DFT results

Within r2SCAN+U, Mn3MoO6 (R3) (remark: the magnetic order is undecided) is found to have a maximum local moment m_max of 4.14 μB, a saturation magnetic polarisation J_s of 0.51 T and an E(lowest non-FM order) − E(FM) of -19 meV per magnetic atom.

Within r²SCAN, intermetallic Fe2CoNi (Fm-3m, no. 225) is found to have a maximum local moment m_max of 3.12 μB, a saturation magnetic polarisation J_s of 2.23 T, an abs((N_↑ − N_↓)/(N_↑ + N_↓)) at E_F of 79 % and an E(lowest non-FM order) − E(FM) of 166 meV per magnetic atom.

WCrSi4N8 (Pm, no. 6) was studied in r²SCAN, where its maximum local moment m_max equals 0.97 μB, its saturation magnetic polarisation J_s equals 0.00 T and its E(lowest non-FM order) − E(FM) equals -48 meV per magnetic atom.

MnCo2PtN (manganese cobalt platinum nitride) (P4/mmm, no. 123) was studied in r²SCAN, where its maximum local moment m_max equals 3.20 μB, its saturation magnetic polarisation J_s equals 1.51 T, its abs((N_↑ − N_↓)/(N_↑ + N_↓)) at E_F equals 56 % and its E(lowest non-FM order) − E(FM) equals 45 meV per magnetic atom.

Within r2SCAN+rVV10, HfFeRu4Ge2 (hafnium iron ruthenium germanide) (I41/amd, no. 141) is found to have a maximum local moment m_max of 3.25 μB, a saturation magnetic polarisation J_s of 0.42 T, an abs((N_↑ − N_↓)/(N_↑ + N_↓)) at E_F of 76 % and an E(lowest non-FM order) − E(FM) of 75 meV per magnetic atom.

WOsO2Cl6 (Pc, no. 7) was studied in r2SCAN+rVV10, where its maximum local moment m_max equals 0.78 μB and its saturation magnetic polarisation J_s equals 0.00 T.

UNi2Si2 (uranium nickel silicide) (I4/mmm, no. 139) was studied in r²SCAN, where its maximum local moment m_max equals 2.13 μB, its saturation magnetic polarisation J_s equals 0.00 T, its abs((N_↑ − N_↓)/(N_↑ + N_↓)) at E_F equals 0.0 % and its E(lowest non-FM order) − E(FM) equals -102 meV per magnetic atom.

Measurements on CuCl2 (monoclinic layered, C2/m) find an ordered moment of 0.5 μB (for Cu, 2 K, neutron powder diffraction). Within GGA-PBE, copper(II) chloride (C2/m, no. 12) is found to have a maximum local moment m_max of 0.47 μB, a saturation magnetic polarisation J_s of 0.00 T and an E(lowest non-FM order) − E(FM) of -29 meV per magnetic atom.

intermetallic GdNiZnGa3 (Pmma, no. 51) was studied in r2SCAN+rVV10, where its maximum local moment m_max equals 7.09 μB, its saturation magnetic polarisation J_s equals 0.00 T, its abs((N_↑ − N_↓)/(N_↑ + N_↓)) at E_F equals 0.0 % and its E(lowest non-FM order) − E(FM) equals -7 meV per magnetic atom.

MnWBr5 (manganese tungsten bromide) (C2221, no. 20) was studied in r2SCAN+U+rVV10, where its maximum local moment m_max equals 4.50 μB and its saturation magnetic polarisation J_s equals 0.45 T.

When AgNiO2 (2H delafossite, charge-ordered tripled cell, P6322) is measured, the ordered moment is 1.552 μB (for Ni, 4 K, neutron powder diffraction). 3R-silver nickelate was studied in GGA-PBE, where its maximum local moment m_max equals 0.67 μB, its saturation magnetic polarisation J_s equals 0.00 T, its abs((N_↑ − N_↓)/(N_↑ + N_↓)) at E_F equals 0.0 % and its E(lowest non-FM order) − E(FM) equals -6 meV per magnetic atom.

Within r2SCAN+U, Na2VF6 (P-31m) (remark: the magnetic order is undecided) is found to have a maximum local moment m_max of 0.79 μB, a saturation magnetic polarisation J_s of 0.10 T and an E(lowest non-FM order) − E(FM) of 0.0 meV per magnetic atom.

Y2UO5 (yttrium uranium oxide) (R-3m, no. 166) was studied in r²SCAN, where its maximum local moment m_max equals 1.67 μB, its saturation magnetic polarisation J_s equals 0.21 T and its E(lowest non-FM order) − E(FM) equals 3 meV per magnetic atom.

In experiments on LiFePO4 (Pnma), the ordered moment is 4.09 μB (for Fe). In experiments on LiFePO4 (orthorhombic olivine, Pnma), the saturation moment per atom is 0.6286 μB (single crystal, in a saturating field, 5 K, pulsed-field magnetization). lithium iron phosphate (Cmcm, no. 63) was studied in r2SCAN+U, where its maximum local moment m_max equals 3.46 μB, its saturation magnetic polarisation J_s equals 0.00 T and its E(lowest non-FM order) − E(FM) equals -5 meV per magnetic atom.

ZrRu3B2 (zirconium ruthenium boride) (P6/mmm, no. 191) was studied in r²SCAN (remark: the magnetic order is undecided), where its maximum local moment m_max equals 0.15 μB, its saturation magnetic polarisation J_s equals 0.00 T, its abs((N_↑ − N_↓)/(N_↑ + N_↓)) at E_F equals 0.0 % and its E(lowest non-FM order) − E(FM) equals -0.4 meV per magnetic atom.

Within GGA-PBE, vanadium dioxide (Fd-3m, no. 227) is found to have a maximum local moment m_max of 0.74 μB, a saturation magnetic polarisation J_s of 0.17 T, an abs((N_↑ − N_↓)/(N_↑ + N_↓)) at E_F of 84 % and an E(lowest non-FM order) − E(FM) of 10 meV per magnetic atom.

Within r²SCAN, Tl2Fe3S4 (thallium iron sulfide) (Ibam, no. 72) is found to have a maximum local moment m_max of 3.23 μB, a saturation magnetic polarisation J_s of 0.00 T and an E(lowest non-FM order) − E(FM) of -133 meV per magnetic atom.

La2MnPtO6 (lanthanum manganese platinum oxide) (P21/c, no. 14) was studied in r2SCAN+U, where its maximum local moment m_max equals 4.06 μB, its saturation magnetic polarisation J_s equals 0.00 T and its E(lowest non-FM order) − E(FM) equals -27 meV per magnetic atom.

intermetallic LuMnAl (P4122, no. 91) was studied in GGA-PBE, where its maximum local moment m_max equals 2.26 μB, its saturation magnetic polarisation J_s equals 0.00 T, its abs((N_↑ − N_↓)/(N_↑ + N_↓)) at E_F equals 0.0 % and its E(lowest non-FM order) − E(FM) equals -52 meV per magnetic atom.

KEuS2 (potassium europium sulfide) (R-3m, no. 166) was studied in r2SCAN+rVV10 (remark: the magnetic order is undecided), where its maximum local moment m_max equals 6.31 μB, its saturation magnetic polarisation J_s equals 0.65 T, its abs((N_↑ − N_↓)/(N_↑ + N_↓)) at E_F equals 100 % and its E(lowest non-FM order) − E(FM) equals 0.0 meV per magnetic atom.

Within r²SCAN, intermetallic Co5Pd (P-3m1, no. 164) is found to have a maximum local moment m_max of 2.02 μB, a saturation magnetic polarisation J_s of 1.60 T, an abs((N_↑ − N_↓)/(N_↑ + N_↓)) at E_F of 62 % and an E(lowest non-FM order) − E(FM) of 16 meV per magnetic atom.

In experiments on Co3O4 (Fd-3m), the ordered moment is 3.25 μB (for Co, 4.2 K, Co2+ site). Within r2SCAN+U+rVV10, cobalt(II,III) oxide (I-4, no. 82) is found to have a maximum local moment m_max of 2.75 μB, a saturation magnetic polarisation J_s of 0.38 T and an E(lowest non-FM order) − E(FM) of -180 meV per magnetic atom.

Within r2SCAN+U, Ac2NiMnO6 (actinium nickel manganese oxide) (P4/mmm, no. 123) is found to have a maximum local moment m_max of 3.03 μB, a saturation magnetic polarisation J_s of 0.48 T, an abs((N_↑ − N_↓)/(N_↑ + N_↓)) at E_F of 100 % and an E(lowest non-FM order) − E(FM) of 27 meV per magnetic atom.

Fe3Te (iron telluride) (Immm, no. 71) was studied in r2SCAN+rVV10 (remark: the magnetic order is undecided), where its maximum local moment m_max equals 2.98 μB, its saturation magnetic polarisation J_s equals 1.39 T, its abs((N_↑ − N_↓)/(N_↑ + N_↓)) at E_F equals 14 % and its E(lowest non-FM order) − E(FM) equals 1 meV per magnetic atom.